Calculated properties

According to r2SCAN, the (10-11) face of ErPdSn (P-62m) has a specific surface energy of 1.27 J m-2.
At the r2SCAN level, Mg3Ag4Sn (P4/mmm) shows a mean atomic volume of 18.6 A^3/atom.
At the PET-MAD, on structures that it relaxed and DFT didn't level, the (100) face of titanium diselenide (Fd-3m) (remark: on (100), nearest to Se) shows a H2 dissociation barrier starting from the gas-phase molecule, with energies and relaxed structures from a machine-learned interatomic potential of 0.49 eV and a co-adsorption energy of neighbouring H2 fragments from a machine-learning interatomic potential at its own optimised geometries of 0.03 eV.
According to PBEsol, GeRu3O8 (Immm) has a calculated VBM–CBM gap of 0.00 eV.
According to TDDFT on the F centre (PBE0, in an embedded cluster), MgTe (F-43m) has a TDDFT ⟨E_abs⟩ of the F center of 2.12 eV, a photon energy hν of the lowest F-centre band component (TDDFT) of 2.124 eV and a TD-DFT splitting of the F-centre absorption band of 0.00 eV.
According to r2SCAN, the (10-10) face of LaMgNi8B2 (P6/mmm) (NM calculation) has a specific surface energy of 1.98 J m-2.
At the r2SCAN level, Ca4PtGa3 (Amm2) shows a heat of formation of -0.65 eV/atom.
At the r2SCAN+rVV10 level, SrLa5Te8 (I-4) shows a heat of formation of -1.90 eV/atom.
According to HSE06, Sb4Te3Se3 (Cm) has a calculated smallest direct band-gap energy E_g,dir of 0.21 eV.
According to r2SCAN, with faces that a learned potential relaxed and DFT didn't, Rb2Mn2C12O12·2H2O (P2_1/c) has an E_form of a 5 nm particle from MLFF-relaxed slabs not re-relaxed in DFT of -1.070 eV/atom.
According to r2SCAN, alpha-lithium hexahydroaluminate has a bulk modulus of 37 GPa. Experimentally, Li3AlH6 (R-3) has a bulk modulus of 32 GPa (powder, synchrotron X-ray diffraction in a diamond anvil cell).
According to r2SCAN, Ba8Sr7TcO2(O2)15 (P1) has a modulus of rigidity of 26 GPa and a tensile modulus of 69 GPa.
According to HSE06, Bi2GeS4 (R-3m) has a calculated VBM–CBM gap of 1.22 eV.
According to r2SCAN+rVV10, the (001) surface of SnS2 (P42/nmc) has a semilocal electron affinity χ = E_vac − E_C of 4.93 eV and a semilocal IP of 6.36 eV. As measured, SnS2 (2H polytype, hexagonal layered, P-3m1) has an electron affinity of 4.16 eV (single crystal, (001) face, 300 K, IPES and XPS secondary electron cut-off) and an ionisation energy of 6.44 eV (single crystal, (001) face, 300 K, XPS valence band and secondary electron cut-off).
According to r2SCAN for the defects, against the other code's G0W0 band edges, Mg2CdO3 (P-3m1) has a p-type doping limit above the G0W0 VBM of 1.12 eV and a depth of the n-type pinning level below the G₀W₀ quasiparticle CBM of 0.59 eV.
At the a hydrogen-like model (on r2SCAN's band mass) level, a substitutional gallium impurity at the silicon site in MgZnSi2As4 (I-4) (remark: a hydrogen-like estimate) shows an acceptor ionisation energy (E_A − E_V) of 0.03 eV and a depth ΔE of the deepest defect level from the closer of E_c and E_v of 0.03 eV.